CdZnGe$_{2}$As$_{4}$ in I$\bar{4}$, No. 82 by DFT-HSE06 => calculated E$_{g}$ (direct) 0.672 eV
BeCd$_{3}$Se$_{2}$Te$_{2}$ in Cmm2, No. 35 by DFT-PBEsol => ΔH$_{f}$ -0.45 eV/atom
magnesium mercury oxide Mg$_{5}$HgO$_{6}$ in C2/m, No. 12 by PBEsol+D3(BJ) => V/N 10.0 Å3/atom
Sc-Pd-Ni compound ScPdNi$_{4}$ in F$\bar{4}$3m, No. 216 by DFT-r2SCAN => N(E) within ~0.4 eV of E$_{F}$ 1.160 states/eV per atom
Ta-W-Mo compound TaW$_{2}$Mo in Immm, No. 71 by DFT-PBEsol (remark: without LO-TO splitting) => maximum zone-center phonon frequency (no LO-TO splitting) 252 cm^-1
Nb-V-Ta compound NbVTa$_{2}$ in Fm$\bar{3}$m, No. 225, in the unit cell of NbVMo$_{2}$ by DFT-r2SCAN => electron-phonon mass enhancement parameter λ 1.174, mean free path of electrons at 300 K 2.675 nm
ordered Hf$_{0.75}$Ti$_{0.25}$O$_{2}$ in C2/m, No. 12, -2.4% biaxial strain parallel to (001) by DFT-r2SCAN => total (electronic + ionic) dielectric constant 49.9
cubic magnesium silicide by vdW-DF3-opt2 => calculated E$_{g}$ 0.21 eV; vs experiment: band gap = 0.77 eV (extrapolated to 0 K)
Fe4Co5 in I4/mmm by DFT-HSE06 (remark: doubtful: it relaxed to a cell whose proportions differ from the given one's by over 8%) => magnetic moment 2.46 μB/atom
AlGaO2 in Cc by RPA@r2SCAN => ΔH$_{f}$ -2.27 eV/atom
Ag-Cu compound Ag$_{9}$Cu in P4/mmm, No. 123 by DFT-r2SCAN => lowest q = 0 optical phonon frequency ν$_{opt}$ (minus sign if imaginary) 32.41 cm^-1
Na$_{2}$CaSbH in P4/mmm, No. 123 by DFT (LDA) => V/N 20.3 Å3/atom